Simulation summary

RuSn [Pm-3m, #221]; DFT (r2SCAN) (remark: doubtful); DOS near EF (about ±0.4 eV): 0.375 states/eV per atom
Ba2TiMnO6 [Fm-3m, #225], using the Ba2ZrMnO6 cell parameters; hybrid DFT (HSE06) (remark: without LO-TO splitting); ω_max(Γ): 644 cm^-1
YPd2Al [P63/mmc, #194], shear strain of +2.25% between the [11-20] and [1-100] directions; PET-OMAD-S (machine-learned potential) (remark: without LO-TO splitting); ω_max(Γ): 298 cm^-1
Hf3SnO8 [I-42m, #121]; optB86b-vdW; cell volume per atom: 11.2 Å3/atom
MgNb2Si2 [P4/mbm]; optB88-vdW; cell volume per atom: 16.4 Å3/atom
Cu2Ga2Se3S [C2, #5], P = 4 GPa; DFT (PBEsol); cell volume per atom: 19.7 Å3/atom
TaWMo4 [C2/m, #12]; PET-OMAD-S (machine-learned potential); highest phonon frequency at q = 0 for the cell used in the calculation: 263.6 cm^-1
MgCrH6 [R-3, #148]; MS-PBEl (remark: doubtful: it includes the strain energy of another functional's geometry); formation energy per atom: 0.33 eV/atom
BaB2GeO6 [R-3, #148], -0.75% uniaxial strain parallel to [0001]; DFT (r2SCAN); strain energy: 0.160 meV atom⁻¹; stress along the uniaxial loading direction (positive for tension): -0.579 GPa
tantalum tetraboride (TaB4) [P63/mmc, #194]; hybrid DFT (HSE06); DOS near EF (about ±0.2 eV): 0.193 states/eV per atom
Li2CdSnBr6 [R3, #146], (10-10) in-plane biaxial strain of -0.75%; EV93; computed bandgap energy: 2.77 eV
B1 scandium monosulfide, +2.4% uniaxial strain parallel to [110]; DFT (PBEsol); cell volume per atom: 17.2 Å3/atom [experiment: unstrained ScS (Fm-3m): volume 17.23 Å³/atom (diffraction)]